Simulation summary

Q: What does DFT (r2SCAN) give for Zn3Al2SiO8 (C2/m)?
A: The atomic volume is 10 Å³/atom.

Task: estimate the r2SCAN+rVV10 result for 2H-WTe2 (P63/mmc).
Answer: atomic volume 26 Å³/atom

Q: What does DFT (r2SCAN) give for InMo3N5 (Cmcm)?
A: The atomic volume is 11 Å³/atom.

Q: What does r2SCAN+rVV10 give for Y<sub>2</sub>ZrGeTe<sub>6</sub> (C2/m)?
A: The atomic volume is 32 Å³/atom.

Q: What does DFT (r2SCAN) give for Cu2ZrRuO6 (P1)?
A: The atomic volume is 11 Å³/atom.

Task: estimate the DFT (r2SCAN) result for GdBiO<sub>3</sub> (Cc).
Answer: atomic volume 16 Å³/atom

Q: What does r2SCAN+rVV10 give for PbSnPo<sub>2</sub> (R-3m)?
A: The atomic volume is 35 Å³/atom.

Q: What does r2SCAN+rVV10 give for vacancy-ordered double perovskite cesium hexaiodoplatinate?
A: The atomic volume is 40 Å³/atom.
As measured, it has a volume of 40.73 Å³/atom (diffraction).

Q: What does DFT (r2SCAN) give for Ta13Ir12Cu2 (I4/mmm)?
A: The atomic volume is 16 Å³/atom.

Q: What does r2SCAN+U give for SrCrF<sub>4</sub> (I4/mcm)?
A: The atomic volume is 15 Å³/atom.
In experiments on it, the volume is 14.64 Å³/atom (diffraction).

Q: What does DFT (r2SCAN) give for gallia (Ga<sub>2</sub>O<sub>3</sub>) (Cc)?
A: The atomic volume is 14 Å³/atom.
When Ga2O3 (C2/m) is measured, the volume is 10.44 Å³/atom (273 K, diffraction).

Task: estimate the DFT (r2SCAN) result for KNaRuO<sub>4</sub> (Pna2<sub>1</sub>).
Answer: atomic volume 14 Å³/atom

Task: estimate the r2SCAN+rVV10 result for Ti<sub>2</sub>OSe<sub>2</sub> (Pnma).
Answer: atomic volume 17 Å³/atom

Task: estimate the DFT (r2SCAN) result for Na<sub>2</sub>HfGeO<sub>5</sub> (P2<sub>1</sub>/c) (no spin).
Answer: atomic volume 14 Å³/atom

Task: estimate the r2SCAN+rVV10 result for BeVS<sub>3</sub> (C222<sub>1</sub>).
Answer: atomic volume 19 Å³/atom

Q: What does r2SCAN+rVV10 give for AlPO4 (I-4)?
A: The atomic volume is 15 Å³/atom.
Experiment gives it a volume of 12.94 Å³/atom (diffraction).

Q: What does DFT (r2SCAN) give for WNi<sub>3</sub> (Pmmn) (no spin)?
A: The atomic volume is 12 Å³/atom.

Task: estimate the DFT (r2SCAN) result for Ta11Au2C9 (R-3m).
Answer: atomic volume 12 Å³/atom

Q: What does r2SCAN+U+rVV10 give for CaCu4O6 (P-1)?
A: The atomic volume is 12 Å³/atom.

Q: What does DFT (r2SCAN) give for ErHfZnSi<sub>2</sub> (Cmcm)?
A: The atomic volume is 18 Å³/atom.

Task: estimate the r2SCAN+rVV10 result for Cu4SnTe4 (I-4) (no spin).
Answer: atomic volume 23 Å³/atom

Task: estimate the DFT (r2SCAN) result for Ni<sub>4</sub>Pd<sub>6</sub>Te (P4/mmm).
Answer: atomic volume 15 Å³/atom

Q: What does r2SCAN+U+rVV10 give for NdNi2SbO6 (Pnma, no. 62)?
A: The atomic volume is 11 Å³/atom.

Task: estimate the r2SCAN+U result for CoThCl<sub>6</sub> (C2/c).
Answer: atomic volume 26 Å³/atom